NaSr<sub>4</sub>Fe<sub>10</sub>As<sub>10</sub> in I4/m by PBE -> volume 18.2 Å³/atom
KNaZn<sub>2</sub>F<sub>6</sub> in Fm-3m, under an applied pressure of 6 GPa by PBE+D3(BJ) -> volume 12.5 Å³/atom
ZrTi<sub>2</sub>GeO<sub>8</sub> in P2, uniaxial strain ∥ [010]: +1.5% by LDA -> volume 11.6 Å³/atom
CdCu<sub>3</sub>O<sub>4</sub> in Pm, under an applied pressure of 15 GPa by PET-OMat-S (machine-learned potential) -> volume 10.3 Å³/atom
Cd<sub>4</sub>Zn<sub>2</sub>S<sub>3</sub>Se<sub>3</sub> in P3m1, (0001) biaxial strain, ε = -0.75% by Stillinger-Weber (force field) -> volume 24.3 Å³/atom
SrGeMoO<sub>6</sub> in P312, (11-20) biaxial strain, ε = -2.25% by PBE -> volume 13.4 Å³/atom
ordered W<sub>0.5</sub>Mo<sub>0.5</sub>O<sub>3</sub> in Cmm2, initial structure: Cmm2, variant 2 by PBE -> volume 14.4 Å³/atom
TiSi2O6 in C222, +1% biaxial strain in the (001) plane by PET-OMat-S+D3(BJ) (machine-learned potential) -> volume 15.9 Å³/atom
cubic perovskite calcium titanate by PBE -> volume 11.8 Å³/atom [observed: CaTiO3 (Pnma): volume 11.17 Å³/atom (298 K, diffraction)]
ordered Cd<sub>0.2</sub>Zn<sub>0.8</sub>Se in I-4m2 by Stillinger-Weber (force field) -> volume 23.7 Å³/atom
Sc<sub>2</sub>Nb<sub>2</sub>AuCu in Cm, (001) biaxial strain, ε = -1.5% by PET-OMAD-S (machine-learned potential) -> volume 17.6 Å³/atom
SnO<sub>2</sub> (tin dioxide) in P6<sub>4</sub>22 by MACE-MPA-0 (machine-learned potential) -> volume 23.0 Å³/atom [observed: SnO2 (P42/mnm): volume 11.91 Å³/atom (diffraction)]